- Hf$_{4}$ZnP [I422]: r²SCAN density 12.15 g/cm³, mean distance to the nearest neighbour 2.731 Å, lattice constant a 6.493 Å, lattice constant c 5.256 Å, mean distance from the Zn site to its 10 nearest neighbours 2.751 Å
- SrO2 [Cmcm]: HSE06 volume 17.4 Å³/atom; vs experimental value: SrO2 (I4/mmm): volume 13.76 Å³/atom (diffraction)
- ilmenite-type ZnSiO$_{3}$, pressurized to 5 GPa: PBEsol static permittivity 12.2
- VTiCN [P4/nmm]: r²SCAN volume 9.3 Å³/atom